DFT results

We ran r2SCAN+DMFT at 600 K with a fixed double counting on Al₄Pd₆Co₄Sc₅Sb (I4̄, No. 82) (double counting: fixed, bands: r2scan, kelvin: 600) and found that its relative DMFT spectral weight of the magnetic ions at the poorer gap edge (taken as 0 for no gap or a gap set by a wide band) is 0.00 %. We ran r2SCAN+rVV10 on Sn₅MgN₄ (P3m1, No. 156) and found that its V/N is 18.4 Å³/atom. We ran r2SCAN on PdRuMoO6 (P-1) and found that its formation energy from the elements is -1.37 eV/atom. Experimentally, SnF2 (C2/c) has a cohesive energy of 3.81 eV per atom (heats of formation). Experimentally, SnF2 (monoclinic, C2/c) has a density of 4.87 g/cm³ (single crystal). When gamma-SnF₂ is calculated with r2SCAN+rVV10, the ρ is 4.99 g/cm^3 and the crystal binding energy relative to isolated atoms is 4.18 eV/atom. We ran r2SCAN on TiZr₂N (Immm, No. 71) and found that its ρ is 5.99 g/cm^3, its decomposition energy ΔEd (compound minus competing phases) is 31 meV/atom, its crystal binding energy relative to isolated atoms is 6.25 eV/atom and its DOS at the Fermi level is 0.60 per eV per atom. We ran r2SCAN+rVV10 on Ba₄P₂Te (I4̄2d, No. 122) and found that its computed Eg is 1.46 eV. We ran r2SCAN+rVV10 on LiCuIn2Te4 (P2221) and found that its bulk modulus B is 39 GPa. Experiment gives NbYO4 (C2/c) a volume of 12.36 Å³/atom (diffraction). We ran SCAN on NbYO₄ (P2/c, No. 13) and found that its V/N is 12.2 Å³/atom. We ran r2SCAN+U on Fe₃O₄ (Cc, No. 9) and found that its maximum altermagnetic spin splitting is 0.17 eV, its avg. altermagnetic splitting ΔE_avg is 0.043 eV and its energy of the lowest non-altermagnetic order relative to the lowest altermagnetic order is 14.7 meV per magnetic atom. We ran r2SCAN+U on TiO₂H (Pnma, No. 62) and found that its net magnetic moment μ is 0.00 μB per atom. When PtAu2O5 (P21/m) is calculated with r2SCAN, the net magnetic moment μ is 0.00 μB per atom. Experimentally, CsSi (P-43n) has a volume of 38.53 Å³/atom (293 K, diffraction). When CsSi (P4̄3n, No. 218) is calculated with r2SCAN, the V/N is 39.4 Å³/atom.